Computed values

At the r2SCAN+SOC level, orthorhombic TiTaCo2Si2 in Amm2 shows a density of states N(E) averaged over approximately EF ± 0.2 eV of 0.659 states/eV per atom. According to HSE06, trigonal GaAl2Sb3 in P3m1 (at 4 GPa) has a computed smallest valence-to-conduction band gap at the same k-point of 1.503 eV. At the PBEsol level, hexagonal LiCuS in P-6m2 shows an average volume per atom of 15.2 A^3/atom. According to TPSS, cubic ordered In0.75Ga0.25As in P-43m (on the lattice of In3GaSb4) has a computed VBM–CBM gap of 0.00 eV. In the lab, unstrained In0.75Ga0.25As (alloy, F-43m) shows a band gap of 0.57 eV (13 K, photoluminescence).